Computed values

crystal	space group	system	theory	result	expt.
NbO	P-6m2	-	GGA-PBE	density 7.99 g/cc; decomposition energy (negative if stable) 580 meV per atom; atomisation energy per atom 6.49 eV/atom; density of states at the Fermi level 0.54 per eV per atom	NbO (Pm-3m): density 7.3 g/cm³ (X-ray), cohesive energy 7.3 eV per atom (heat of atomization of crystalline solid)
(SO2)(Cl2)	P2/c	-	rev-vdW-DF2	ΔH_f -0.71 eV/atom	-
BaSrBeP2	C2/m	-	r²SCAN	ΔH_f -1.07 eV/atom	-
Ni2(OH)3Br	P21/m	-	GGA-PBE	site magnetic moment (max.) 1.53 μ_B; magnetization 0.00 T; energy gain of the FM state over the most stable alternative spin configuration -16 meV per magnetic atom	-
RbV(CO3)2	R-3m	-	r2SCAN+rVV10	mean atomic volume 12.3 Å3/atom	-
NiN2H6Cl2	Cm	-	a learned potential, on a structure that the potential relaxed and DFT didn't	volume after relaxation with a machine-learning interatomic potential instead of DFT 10.86 Å3/atom; ΔE_f with both energy and relaxation from an ML potential instead of DFT -0.583 eV/atom; ΔE_MLIP vs. competing phases (MLIP-relaxed, not DFT-relaxed) 45 meV per atom	-
Ti2CuBe3	R-3m	-	r²SCAN	ΔH_f -0.23 eV/atom	-
NaY2CuSe4	R3m	-	r²SCAN	calculated electronic band gap 1.49 eV	-
Li6PdBr8	Fm-3m	-	r²SCAN	total magnetic moment per atom 0.00 μB/atom	-
AgO	P42/m	-	r²SCAN	ΔH_f -0.14 eV/atom	AgO (P21/c): formation enthalpy -12 kJ/mol (at 298 K)
AgScSe2	R3m	-	r2SCAN+D4	density 5.49 g/cc; decomposition energy (negative if stable) 19 meV per atom	AgScSe2 (orthorhombic, AgErSe2 type, P212121): density 5.33 g/cm³ (X-ray density)
CdNiF4	P2/c	-	r2SCAN+U	ΔH_f -2.38 eV/atom	-
EuGe	P21/c	-	GGA-PBE	ΔH_f -0.65 eV/atom	-
Mn2OSe	P-4m2	-	r²SCAN	max. AM spin splitting 0.80 eV; average AM spin splitting 0.260 eV; E(lowest non-altermagnetic order) − E(lowest altermagnetic order) 19.5 meV per magnetic atom	-
BaPbAu2Se4	I222	-	r2SCAN+rVV10	compression modulus 30 GPa	-
Fe3O4F	Cc	-	r²SCAN	mean atomic volume 10.3 Å3/atom	-
Ga2CrSe4	I-4	-	GGA-PBE	total magnetic moment per atom 0.00 μB/atom	-
TaMnBe	Amm2	double counting: fixed, kelvin: 600	PBEsol+DMFT at 600 K with a fixed double counting, paramagnetic	charge gap of the paramagnetic DMFT solution 0.0 eV; DMFT mass enhancement 1.4; DMFT-calculated electronic heat capacity coefficient per f.u. 8.1 mJ/(mol K²); largest long-lived local moment of the paramagnet along a single axis from dynamical mean-field theory 0.6 μ_B; largest equal-time local moment ⟨m_z²⟩^(1/2) from dynamical mean-field theory (DMFT) 2.14 μ_B	-
NaCo3S5	Cmcm	-	r²SCAN	density 4.37 g/cc; decomposition energy (negative if stable) 180 meV per atom; atomisation energy per atom 3.82 eV/atom; density of states at the Fermi level 0.24 per eV per atom	-
Be2(SO4)F2	I-42d	-	r²SCAN	ε_∞ (r2SCAN) 2.10	-
ZrCoAs	P63mc	-	r²SCAN	mean atomic volume 15.6 Å3/atom	-
BeC2N4H2	I-4	-	GGA-PBE	mean atomic volume 25.8 Å3/atom	-
GaSbO4	P21/c	-	r²SCAN	ΔH_f -1.79 eV/atom	-
AcTh2PS4	Pna21	-	r2SCAN+rVV10	mean atomic volume 24.4 Å3/atom	-
BiSiTe3	R-3	-	r2SCAN+rVV10	total magnetic moment per atom 0.00 μB/atom	-
CaEuO2	R-3m	-	r²SCAN	compression modulus 109 GPa	-
Zn4N2ICl	Pmn21	-	r2SCAN+rVV10	total magnetic moment per atom 0.00 μB/atom	-
Si2As2Te	Imm2	-	r²SCAN	total magnetic moment per atom 0.00 μB/atom	-
VRh2Pd2	Cmcm	-	r²SCAN	compression modulus 230 GPa	-
CaZr(BO3)2	P63/m	-	r²SCAN	ΔH_f -3.15 eV/atom	-
SrCo2C2	I4/mmm	-	r²SCAN	ΔH_f -0.01 eV/atom	-
RbAgCl2	P4/nmm	-	r2SCAN+rVV10	density 3.81 g/cc; decomposition energy (negative if stable) 34 meV per atom; atomisation energy per atom 3.11 eV/atom	-